First-principles data

DFT (r2SCAN) predicts that intermetallic NbW4Mo5 (space group P4/mmm) has a lattice constant a of 3.173 Å, a lattice constant c of 15.88 Å, a density of 13.59 g/cm³, a mean distance to the nearest neighbour of 2.740 Å, a shortest distance from W to its first shell of neighbours of 2.731 Å and a longest distance from W to its first shell of neighbours of 2.751 Å.

DFT (r2SCAN) predicts that Ti4BC (space group Imma) (P = 8 GPa) has a lattice constant a of 6.029 Å, a lattice constant b of 6.114 Å, a lattice constant c of 8.612 Å, a density of 4.484 g/cm³, a mean distance to the nearest neighbour of 2.104 Å and a shortest distance from Ti to its first shell of neighbours of 2.096 Å.

As measured, Sr3V2O8 (R-3m) has a = 5.622, c = 20.115 Å (trigonal R-3m, 300 K, powder XRD). hybrid DFT (HSE06) gives palmierite-type strontium orthovanadate a lattice constant a of 5.643 Å, a lattice constant c of 20.06 Å, a density of 4.438 g/cm³, a mean distance to the nearest neighbour of 1.878 Å, a shortest distance from O to its first shell of neighbours of 1.680 Å and a longest distance from O to its first shell of neighbours of 1.707 Å.

DFT (r2SCAN) predicts that intermetallic Ti5WRu4 (space group P4/mmm) has a lattice constant a of 3.078 Å, a lattice constant c of 15.59 Å, a density of 9.306 g/cm³, a mean distance to the nearest neighbour of 2.665 Å, a shortest distance from W to its first shell of neighbours of 2.726 Å and a longest distance from W to its first shell of neighbours of 3.206 Å.

hybrid DFT (HSE06) predicts that InAl5As5Sb (space group Cm) (under uniaxial strain of +0.8% in the [010] direction) has a lattice constant a of 13.66 Å, a lattice constant b of 4.150 Å, a lattice constant c of 11.62 Å, a density of 4.158 g/cm³, a mean distance to the nearest neighbour of 2.485 Å and a shortest distance from Al to its first shell of neighbours of 2.425 Å.

DFT (PBEsol) predicts that intermetallic MnAu2In (space group Pmmm) has a lattice constant a of 3.681 Å, a lattice constant b of 4.303 Å, a lattice constant c of 4.374 Å, a density of 13.51 g/cm³ and a mean distance to the nearest neighbour of 2.831 Å.

Experiment gives NiGe (Pnma) a = 5.4, b = 3.45, c = 5.85 Å (powder, X-ray diffraction, on the paper's own axes). DFT (r2SCAN) predicts that orthorhombic nickel germanide (space group Pnma) (under uniaxial strain of -0.5% in the [001] direction) has a lattice constant a of 5.330 Å, a lattice constant b of 3.441 Å, a lattice constant c of 5.779 Å, a density of 8.230 g/cm³, a mean distance to the nearest neighbour of 2.323 Å and a shortest distance from Ni to its first shell of neighbours of 2.323 Å.

HSE06+D3 predicts that C10H6Br2N2O4 (space group P-1) (at 2 GPa) has a lattice constant a of 4.759 Å, a lattice constant b of 5.799 Å, a lattice constant c of 10.13 Å, a density of 2.348 g/cm³, a mean distance to the nearest neighbour of 1.222 Å and a shortest distance from O to its first shell of neighbours of 1.024 Å.

Measurements on NiMn (Pm-3m) find a = 2.98 Å (diffraction). DFT (PBEsol) gives CsCl-type NiMn a lattice constant a of 2.869 Å, a density of 7.991 g/cm³ and a mean distance to the nearest neighbour of 2.485 Å.

r²SCAN+D3(BJ) gives the tin platinum selenide Sn3Pt2Se10 (space group P-3m1) a lattice constant a of 3.785 Å, a lattice constant c of 29.05 Å, a density of 7.079 g/cm³, a mean distance to the nearest neighbour of 2.631 Å, a shortest distance from Sn to its first shell of neighbours of 2.700 Å and a longest distance from Sn to its first shell of neighbours of 2.705 Å.

Measurements on CH7N7O4 (Pc) find a = 3.599 Å (single crystal, 293 K, single-crystal X-ray diffraction, on the paper's own axes). r²SCAN+D3(BJ) predicts that CH7N7O4 (space group Pc) (P = 4 GPa) has a lattice constant a of 3.178 Å, a lattice constant b of 6.951 Å, a lattice constant c of 13.47 Å, a density of 2.045 g/cm³, a mean distance to the nearest neighbour of 1.114 Å and a shortest distance from H to its first shell of neighbours of 1.005 Å.

hybrid DFT (HSE06) gives Ga3Al5PAs7 (space group Pm) a lattice constant a of 6.915 Å, a lattice constant b of 3.997 Å, a lattice constant c of 13.25 Å, a density of 4.143 g/cm³, a mean distance to the nearest neighbour of 2.434 Å and a β of the conventional cell of 100.1 °.

DFT (r2SCAN) gives Y2SeO6 (space group I-42m) (-3% (110) biaxial strain) a lattice constant a of 4.022 Å, a lattice constant c of 14.49 Å, a density of 5.005 g/cm³, a mean distance to the nearest neighbour of 1.902 Å, a shortest distance from Y to its first shell of neighbours of 2.238 Å and a longest distance from Y to its first shell of neighbours of 2.270 Å.

hybrid DFT (HSE06) gives BaLaNO (space group Pca21) a lattice constant a of 7.352 Å, a lattice constant b of 8.547 Å, a lattice constant c of 5.983 Å, a density of 5.410 g/cm³ and a mean distance to the nearest neighbour of 2.445 Å.

HSE06+D3 predicts that SiNH6F (space group R3m) has a lattice constant a of 4.541 Å, a lattice constant c of 15.43 Å, a density of 1.214 g/cm³ and a mean distance to the nearest neighbour of 1.301 Å.

DFT (PBEsol) gives intermetallic Sc2CrNi9 (space group P4/mmm) a lattice constant a of 3.590 Å, a lattice constant c of 10.82 Å, a density of 7.980 g/cm³ and a mean distance to the nearest neighbour of 2.484 Å.